HISS predicts that Al2GaIn2Pt [P-4m2] has a calculated VBM–CBM gap of 0.0 eV.
HSE06 predicts that Au4GeO4 [P42/n] has a calculated VBM–CBM gap of 1.3 eV.
HSE06 gives the (100) surface of AgIn2AsSe2 [I-4m2] (4.3 Å film) a calculated VBM–CBM gap of 1.1 eV.
HSE06 predicts that the (110) surface of Al2AsSb [Amm2] (thickness t = 7.7 Å) has a calculated VBM–CBM gap of 0.0 eV.
HSE06 predicts that the (11-20) surface of AgCu4Al3 [P3m1] (4.1 Å film) has a calculated VBM–CBM gap of 0.0 eV.
r2SCAN gives the (010) surface of Ag2GeSTe2 [Cmc2_1] (thickness t = 3.6 Å) a calculated VBM–CBM gap of 1.6 eV.
r2SCAN gives Ag6Mn2Pd3 [C2/m] a calculated VBM–CBM gap of 0.0 eV.
BEEF-vdW predicts that the (101) surface of Mo4Ta5V [P4/mmm] (thickness t = 9.4 Å) has a calculated VBM–CBM gap of 0.0 eV.
optB88-vdW predicts that the (101) surface of Cu2Hf3Ru [P4/mmm] (thickness t = 9.1 Å) has a calculated VBM–CBM gap of 0.0 eV.
PBEsol gives K4Se4Th [P-1] a calculated VBM–CBM gap of 2.0 eV.
HSE06 gives the (001) surface of GeHf [Fm-3m] (thickness t = 21.5 Å) a calculated VBM–CBM gap of 0.0 eV. When bulk GeHf (Pnma) is measured, the band gap is 0 eV (metallic, no gap).
r2SCAN gives the (110) surface of PbSe2Sr [P4/mmm] (thickness t = 18.4 Å) a calculated VBM–CBM gap of 1.5 eV.
HISS gives the (010) surface of ClLuO3Se [Pnma] (thickness t = 10.2 Å) a calculated VBM–CBM gap of 6.6 eV.
HSE06@PBE gives tetragonal double perovskite AgAuCl6Cs2 a calculated VBM–CBM gap of 1.5 eV.
HSE06 predicts that CdInIrSr2 [Cm] has a calculated VBM–CBM gap of 0.0 eV.
PBEsol predicts that the (11-20) surface of Hf6InN [R-3] (thickness t = 12.6 Å) has a calculated VBM–CBM gap of 0.0 eV.